Calculations on the (310) surface of Sc3HgN in Pm-3m with DFT (r2SCAN) yield a work function of 3.07 eV.
With DFT (r2SCAN), we obtain for CuZrGe2(110) in P4/nmm, #129 a surface energy of 1.65 J/m².
Calculations on ε-niobium nitride in P63/mmc, #194 with DFT (r2SCAN) yield a shear modulus of 61 GPa and a Young's modulus of 170 GPa. When NbN (hexagonal epsilon-NbN, P63/mmc) is measured, the shear modulus is 200.5 GPa (ceramic, 300 K, ultrasonic interferometry). When NbN (ε, hexagonal, P63/mmc) is measured, the Young's modulus is 480 GPa.
With r²SCAN+U+rVV10, we obtain for the (010) surface of CuMnVO4 in Cmcm a surface energy of 0.72 J/m².
Calculations on Bi2OSe2 in P4/nmm, #129 with G0W0 from r²SCAN, before the exciton yield a calculated band gap by G0W0, before the exciton of 1.23 eV.
Calculations on Rb2Ba6Sb5HO in I4/mcm with r²SCAN+rVV10 yield a density of 4.93 g/cm³, an energy above competing phases of 16 meV/atom and a cohesive energy of 3.58 eV/atom.
Calculations on Mg15ZnW8O40 in Cm with r²SCANh yield an energy of formation of -2.60 eV per atom.
Calculations on Mn3TaHf2 in Pbcm, #57 with r²SCAN+rVV10 yield an energy of formation of -0.12 eV per atom.
Calculations on InZnCsSe3 in Cmcm, #63 with r²SCAN+rVV10 yield a shear modulus of 18 GPa and a Young's modulus of 44 GPa.
With r²SCAN+rVV10, we obtain for LaNiIn in P-62m a shear modulus of 27 GPa and a Young's modulus of 72 GPa.
Calculations on Ba6Al2O8(O2) in I4/m with hybrid DFT (HSE06) yield a least vertical distance from the electrons' band to the next, near its edge, in HSE06, up to 5 eV of 1.86 eV.
With the study of doping limits (r²SCAN, against HSE06's band edges), we obtain for Ga4GeSb2Te in I-42m, #121 a n-type doping limit below the conduction-band bottom of 0.45 eV, a p-type doping limit above the valence-band top of -0.05 eV and a lower doping limit of -0.05 eV.